Compound; Symmetry; Case; Functional; Mean atomic volume [Å³ per atom]; experimental value
Ba2CuPd3Zn4; C222; [100] axis strained uniaxially by +1%; HSE; 21.7; -
2H-AlP; -; (0001)-plane biaxial strain: -2.25%; DFT-LDA; 19.5; -
FeCo6Ga3; P2_1/m; [100] axis strained uniaxially by +1.5%; MACE-MPA-0 (machine-learned potential); 11.9; -
HfTiPt9In; I4/mmm; -; optPBE-vdW; 16.3; -
LaHg2Cd; Fm-3m; -; r²SCAN; 25.2; -
Gd2S3-type Y2O3; Pnma; +0.8% biaxial strain in the (001) plane; r²SCAN; 12.9; unstrained Y2O3 (Ia-3): volume 15.07 Å³/atom (298 K, diffraction)
NaH2I; P2_1/m; -; rev-vdW-DF2; 24.3; -
La2Fe17; R-3m; -; PET-OMat-S (machine-learned potential); 14.1; -
Cd2HgZnSeTe3; Pmm2; -; HSE; 32.1; -
CdMg5S6; P3m1; -; DFT-LDA; 22.2; -
ordered In0.5Ga0.5N; R3m; -; SevenNet-0+D3(BJ) (machine-learned potential); 13.6; -
FePt4Zn; P4/mmm; (001)-plane biaxial strain: -3%; r²SCAN; 14.1; -
Y2BiO2; I4/mmm; -; MACE-MPA-0 (machine-learned potential); 20.5; -
Cu2CaGeS2Se2; C2; -; GGA-PBEsol; 21.5; -
SrSn2Se3; Immm; [010] axis strained uniaxially by -2.4%; r²SCAN; 28.2; -
MnCu7; I4/mmm; -; GGA-PBEsol; 11.7; -
In5GaP4Sb2; Pmm2; -1.6% biaxial strain in the (010) plane; GGA-PBEsol; 26.7; -
La2Mn3ZnSi4; P-4m2; -; GGA-PBEsol; 16.9; -
Mg6MnAs2; P-62m; [0001] axis strained uniaxially by -0.75%; PET-OMat-S (machine-learned potential); 19.6; -
C12H8O4S4; C222_1; (001)-plane biaxial strain: +2.4%; SevenNet-l3i5+D3(BJ) (machine-learned potential); 10.9; unstrained C12H8O4S4 (C2221): volume 11.22 Å³/atom (293 K, diffraction)
C2H4N2S2; P2_1/c; under 1 GPa; HSE06+D3(BJ); 11.3; -
RhNiCu3Al5; P4mm; -; GGA-PBEsol; 12.7; -
SnIrSSe3; Pm; -; r2SCAN+rVV10; 21.5; -
ordered MgAs0.5P3.5; P1; [001] axis strained uniaxially by -3%; r²SCAN; 19.8; -